ZrTiCl8 [P2] by SevenNet-0+D3(BJ) (machine-learned potential) -> formation energy -1.84 eV/atom
Si3C, (11-20) surface slab, ~8 Å thick, outermost Si replaced by Ge by LDA -> work function φ 4.63 eV
alpha-GeSe [Pnma], 2D sheet, 2 ML by LDA -> electron affinity χ 3.74 eV [measured: GeSe (Pnma): electron affinity = 4.27 eV (ionisation energy less the band gap)]
Ge2Si3 [C2/m], (100) surface, H-passivated thin film, t = 5.7 Å by HSE06@PBE -> electron affinity χ 3.02 eV
Zn4SO3 [P3m1] by PBEsol -> V/N 13.4 Å3/atom
1T'-MoTe2 by PBE -> D(E) averaged from about 0.4 eV below to about 0.4 eV above EF 0.369 states/eV per atom
Si3GeSn2 [Imm2] by r2SCAN (remark: doubtful: it includes the strain energy of another functional's geometry) -> formation energy 0.14 eV/atom
Al2PN, 2D sheet by revTPSS -> electron affinity χ 3.49 eV
B2 CoAl [Pm-3m] by PW91 (remark: doubtful: the average over energy may be far from the value at the Fermi level itself, and can even change the other way) -> D(E) averaged from about 0.4 eV below to about 0.4 eV above EF 0.441 states/eV per atom
SnGeSeTe [R3m], (11-20) surface, t_film = 10.6 Å by PBE -> calculated band gap 0.54 eV
Na2CoGaO4 [C2/m], (010) surface, t_film = 7.3 Å by r²SCAN+rVV10 -> electron affinity χ 3.19 eV
CdSb4 [P21/c], (001) surface, t_film = 13.6 Å by LDA (remark: doubtful: it includes the strain energy of another functional's geometry) -> surface formation energy 0.45 J/m2
HfZrNbN3 [I4mm], (110) surface, t_film = 4.5 Å by PET-OMat-S (machine-learned potential) -> surface formation energy 1.12 J/m2
Si4GeC3 [P-43m], Ge_Si^{0}, supercell of 32 atoms by PBE -> average outward displacement of the defect's nearest neighbors 0.082 Å, largest atomic shift in the host crystal 0.090 Å
MgZn3O4 [Amm2] by PBEsol (remark: doubtful) -> average ε∞ 4.212, n_avg (long-wavelength limit, mean over directions) 2.052
AlCdZr2Ni4In2 [Amm2] by PBEsol -> Al–neighbour distance averaged over the 6 closest atoms 2.542 Å
HfTiV2Si8 [Cm] by PET-OMat-S (machine-learned potential) -> formation energy -0.41 eV/atom
Ru3IrO8 [C2/m], V_O^{0} (site 3 of 3), supercell of 24 atoms by PBEsol -> average outward displacement of the defect's nearest neighbors -0.084 Å, largest atomic shift in the host crystal 0.157 Å
wurtzite InN [P63mc], (10-10) surface, 9.3 Å film by PET-OMat-S+D3(BJ) (machine-learned potential) -> surface formation energy 1.49 J/m2
MgCo6Si6 [P6/mmm] by PBEsol -> formation energy -0.56 eV/atom
HfVSe4 [P21/c], (001) surface, t_film = 8.9 Å by r2SCAN -> work function φ 5.40 eV
Bi3SbSe2Te4 [Pm] by GLLB-SC -> calculated band gap 0.40 eV
MoSSe [P63mc], sheet, 2 layers by r2SCAN -> calculated minimum direct band gap 1.127 eV
InGa4Sb5 [R3m], (11-20) surface, 6.7 Å film by PBEsol -> calculated minimum direct band gap 0.533 eV